Compound  Symmetry  System  Method  Remark  Result  lab value
ordered GaTe0.25Se0.75  #6  -  r²SCAN+D3(BJ)  doubtful  mean electron mass 0.30 electron masses  -
Hf2RhAu  #123  -  r²SCAN+SOC  -  calculated band gap 0.0 eV  -
Nb2V3Fe  #166  -  DFT (PBEsol)  -  volume 14 Å³ per atom  -
ZnInGaSe4  #82  -  HSE06 hybrid DFT  -  volume 26 Å³ per atom  -
SrLa2Se3  P-3m1  -  HSE06 hybrid DFT  without LO-TO splitting  top optical phonon 198 cm⁻¹  -
ScGaAl2N4  #25  +2% (001) biaxial strain  DD-RSH-CAM  -  calculated band gap 4.5 eV  -
RhCu2Al3  Cmmm  -  MACE-MPA-0 (machine-learned potential)  -  energy of formation -0.5 eV per atom  -
MgCd2HgS4  Pm  -  MS-PBEl  -  hole mass (harmonic mean over directions) 0.439 m_e  -
RuPtAl2  #123  -  optB88-vdW  -  bulk modulus 202 GPa  -
Ta5V  #65  -  r2SCAN meta-GGA  -  density 15.26 g/cm³; mean distance to the nearest neighbour 2.778 Å; lattice constant a 4.623 Å; lattice constant b 13.77 Å; lattice constant c 3.266 Å; mean distance from the V site to its 8 nearest neighbours 2.781 Å  -
VRh  #65  -  HSE06 hybrid DFT  -  lowest optical phonon at the zone centre (negative if imaginary) 155.0 cm⁻¹  -
HgMoO4  #15  +2.4% axial strain in the [100] direction  r2SCAN meta-GGA  -  lattice constant b 6.010 Å; lattice constant c 5.114 Å; density 7.279 g/cm³; mean distance to the nearest neighbour 1.853 Å; shortest distance from O to its first shell of neighbours 1.724 Å; longest distance from O to its first shell of neighbours 2.416 Å  HgMoO4 (C2/c): a = 11.282, b = 6.055, c = 5.154 Å (structure determination, on the paper's own axes)
SiC  Cmmm  at 4 GPa  rev-vdW-DF2  -  volume 14 Å³ per atom  SiC (24-layer polytype, R3m) at ambient pressure: volume = 10.37 Å³/atom (diffraction)
nadorite (PbSbO2Cl)  -  -  DFT (PBEsol)  -  static permittivity 27  -
RbKTl2Cu4Te4  #12  -  DFT (PBEsol)  -  volume 28 Å³ per atom  -
cubic HgTe  #216  -1.5% (001) biaxial strain  DFT (PBEsol)  without LO-TO splitting  top optical phonon 116 cm⁻¹  HgTe (zinc blende, F-43m): highest zone-centre phonon = 116 cm⁻¹ (film, 1.5 K, resonant Raman scattering)